Calculated properties

At the PBE level, a Zn substitutional on In in ordered Sc0.75In0.25N (Pmmm) (1 in 4) (remark: doubtful) shows a net spin moment of the cell of 0.178 μB and a largest spin moment on one atom of 0.021 μB.
According to HSE06, Hf2Te2H3F (Fmmm) has a computed band gap of 0.00 eV.
According to PBEsol, the (010) facet of baddeleyite (zirconia) (7.8 Å film) has an ionization potential of 3.67 eV.
At the HSE06 level, the (110) facet of AlSb (aluminum antimonide) (13.2 Å film) shows an ionization potential of 5.27 eV. In experiments on it, the ionisation energy is 5.15 eV (single crystal, (110) face, photoelectric threshold).
According to PBEsol, TaTe4 (P4/mcc) has a volume of 28.5 Å³ per atom. Measurements on TaTe4 (P4cc) find a volume of 28.89 Å³/atom (diffraction).
At the r2SCAN level, the (111) surface of CaCd3 (Pm-3m) (7.9 Å film) shows a work function of 3.37 eV.
According to r2SCAN, the (110) facet of MnCo (Pm-3m) (9.9 Å film) has a net moment of 2.25 μB per atom.
According to LDA, Sb substituting for Ge (site 2 of 3) in Si5C2Ge3 (Cm) (1 in 9) has a density of states within about 0.4 eV of the Fermi level of 0.123 states/eV per atom.
At the LDA level, Ga3B3AsSb5 (Cm) shows a density of 5.979 g/cm³, a mean distance to the nearest neighbour of 2.287 Å, a lattice constant a of 20.27 Å, a lattice constant b of 3.909 Å, a lattice constant c of 6.866 Å and a β of the conventional cell of 109.1 °.
According to SCAN, the (100) surface of SnGeO4 (Cmmm) (12.9 Å film) has an ionization potential of 8.35 eV.
According to r2SCAN, a sheet of ZrTe5 (Cmcm) (2 layers) has a work function of 4.44 eV.
According to r2SCAN, the (010) facet of VMoH (Cm) (4.7 Å film) has a density of states within about 0.2 eV of the Fermi level of 0.828 states/eV per atom.
At the HSE06@PBE level, a 2D form of ordered Zn0.75Cd0.25Cl2 (R-3m) (1 layer) shows a computed smallest direct gap of 5.776 eV.
According to LDA, GeBiSbTe4 (R3m) has a hole mass (harmonic mean over directions) of 0.066 m_e, a shear modulus (Hill average) of 28.77 GPa, a Young's modulus (Hill average) of 70.43 GPa, an elastic constant C11 of 90.78 GPa and an elastic constant C12 of 19.93 GPa.
According to PBEsol, rhombohedral lanthanum aluminate (R-3c) has a volume of 10.8 Å³ per atom. Measurements on it find a volume of 11.05 Å³/atom (diffraction).
At the PBE level, a Hf substitutional on Y in KYC4 (C2/m) (1 in 6) shows a substitution energy of 1.22 eV.
At the WC level, the (0001) facet of α-alumina (4.3 Å film) shows an ionization potential of 5.75 eV.
At the PBEsol level, the (010) facet of ScInAlN3 (Imm2) (6.7 Å film) shows an electron affinity of 2.90 eV.
At the PET-OMat-S (machine-learned potential) level, WTeMoO9 (P3m1) shows a bulk modulus of 197 GPa.
According to PBE, the (110) surface of WMo (P4/mmm) (6.7 Å film) has a mean distance to the nearest neighbour of 2.680 Å, a distance between the film's outermost nuclei of 4.371 Å and a shortest distance between two atoms of 2.662 Å.
At the PBE level, a neutral C monovacancy (site 1 of 2) in Nb3W2C2N3 (P3m1) (40-atom cell) shows a density of states within about 0.4 eV of the Fermi level of 0.275 states/eV per atom.
At the PBE level, a sheet of Hf2Pt2Se3STe4 (remark: doubtful: the cells may differ in a second way, such as a distortion that only some of them made, so their differences needn't come from the stated change) shows a height between the outermost atoms of 3.514 Å.
At the r2SCAN level, YCI (C2/m) (remark: doubtful: it includes the strain energy of another functional's geometry) shows an energy of formation of -1.17 eV per atom.
According to RPBE, the (110) facet of galena (lead sulfide) (Fm-3m) (16.7 Å film) (remark: doubtful: it includes the strain energy of another functional's geometry) has a surface energy of 0.15 J/m².